Simulation summary

PW91 run on SnGeS2Se2, sheet (remark: doubtful) finished: ionization energy = 5.80 eV
DFT (LDA) run on InAlPBi (space group Pm) finished: lowest zone-center optical phonon frequency (negative if imaginary) = 16.47 cm-1
revPBE run on PdCoNi2 (space group F-43m, #216) finished: calculated E_gap = 0.00 eV
DFT-PBE run on NaLaSn2O6 (space group P4/mmm, #123) (remark: doubtful: it includes the strain energy of another functional's geometry) finished: ΔHf = -2.04 eV atom⁻¹
DFT (LDA) run on TiB (space group Pnma) finished: calculated E_gap = 0.00 eV [experiment: band gap 0 eV (a metal, no gap)]
DFT-PBEsol run on Sr2BiTaO6 (space group R-3, #148), (0001) plane strained biaxially by +2% finished: energy relative to the unstrained structure = 9.713 meV per atom, mean biaxial stress (tension positive) = 5.397 GPa
DFT-PBE run on TiTaRu2 (space group P4/mmm, #123) finished: atomic volume = 15.3 Å³ per atom
HSE03 run on rock-salt strontium telluride finished: calculated E_gap = 2.22 eV [experiment: smallest direct gap 3.6 eV (optical spectroscopy)]
PET-OMat-S (machine-learned potential) run on LaPtInSi2 (space group Pmm2, #25), uniaxially strained by +2% along [100], zero transverse strain finished: energy relative to the unstrained structure = 3.522 meV per atom, axial stress under uniaxial loading (tensile positive) = 2.665 GPa
PBEsol+D3(BJ) run on InGaAsSb (space group R3m, #160) finished: ΔHf = -0.11 eV atom⁻¹
GLLB-SC run on W2MoS4Se2 (space group Cm, #8) finished: calculated E_gap = 1.36 eV
PET-MAD-S 1.6 (machine-learned potential) run on MgPb2Hg3S6 (space group P4/mmm, #123) finished: atomic volume = 22.7 Å³ per atom
optB88-vdW run on InGa3P4 (space group R3m, #160) finished: calculated E_gap = 0.87 eV
DFT-PBE run on Hf2Au (space group I4/mmm, #139), with the lattice vectors of Hf2Cu finished: N(E) within ~0.2 eV of EF = 0.338 states/eV per atom, mean Fermi speed = 5.318 10⁵ m/s
GW (G₀W₀@LDA) run on HfSnSSe3 (space group P3m1, #156), (0001) plane strained biaxially by +2% finished: calculated lowest direct bandgap = 1.559 eV
PW91 run on ditungsten nitride (space group I41/amd, #141) (remark: doubtful: it includes the strain energy of another functional's geometry) finished: ΔHf = -0.19 eV atom⁻¹ [experiment: W2N (face-centred cubic, Fm-3m): formation enthalpy -17.2 kcal/mol]
DFT-PBEsol run on Li2CdSiO4 (space group C2/m, #12), (001) plane strained biaxially by +1.2% finished: electron band mass = 0.43 m_e
DFT-PBEsol run on MgPbO2, sheet, biaxial in-plane strain ε = -1.5% finished: energy relative to the unstrained structure = 5.716 meV per atom, mean in-plane stress (σxx + σyy)/2 (negative in compression) = -1.479 N/m
DFT-PBEsol run on zinc germanium nitride (space group R-3m, #166) (remark: doubtful) finished: orientationally averaged electronic relative permittivity εr,∞ = 8.642, directionally averaged long-wavelength refractive index = 2.940 [experiment: ZnGeN2 (alloy, P63mc): refractive index 2.35 (film, at 632.8 nm, rutile prism coupling)]
WC run on Sn7SiC8 (space group P3m1, #156), with the lattice vectors of Ge7SiC8 finished: N(E) within ~0.4 eV of EF = 0.178 states/eV per atom
DFT-PBEsol run on Hf5AlSiC3 (space group R3m, #160), (0001) plane strained biaxially by -1% finished: atomic volume = 14.9 Å³ per atom
DFT-HSE06 run on SnMoSe2Te2 (space group P-6m2, #187) finished: calculated E_gap = 0.00 eV
DFT-r2SCAN run on Sn6SSe3Te2 (space group C2/m, #12), (001) plane strained biaxially by +1.2% finished: atomic volume = 28.9 Å³ per atom
DFT-PBE run on Zr2TaC3 (space group P-3m1, #164) finished: calculated E_gap = 0.00 eV
HSE06@PBE run on BiSbSeTe2, sheet, ΔL/L0 = +3.2% along the in-plane direction orthogonal to a shortest lattice vector, other dimensions clamped (remark: doubtful) finished: electron affinity = 4.69 eV
PET-OMat-S (machine-learned potential) run on Y3NiAlS7 (space group P63, #173), (0001) plane strained biaxially by +1% finished: atomic volume = 20.6 Å³ per atom
PET-MAD-S 1.6 (machine-learned potential) run on AlB2-type HfB2 (space group P6/mmm) finished: atomic volume = 9.8 Å³ per atom [experiment: volume 9.90 Å³/atom (diffraction)]
DFT-PBEsol run on YScAlN3 (space group Imm2), at 12 GPa finished: atomic volume = 10.8 Å³ per atom
DFT-PBE run on Sn2BiTaO6 (space group Fm-3m, #225) finished: atomic volume = 15.7 Å³ per atom
RPBE run on titanium monoantimonide (space group P63/mmc, #194) finished: N(E) within ~0.2 eV of EF = 0.678 states/eV per atom
PBE+D3(BJ) run on GeSiC2 (space group P-6m2), +1% uniaxial strain along [0001], other dimensions held finished: electron band mass = 0.41 m_e
PBE+U run on SbCrF7 (space group P21/m, #11) finished: lattice constant a = 5.392 Å, b-axis length = 8.504 Å, unit-cell parameter c = 5.486 Å, lattice angle β of the conventional cell = 92.90 °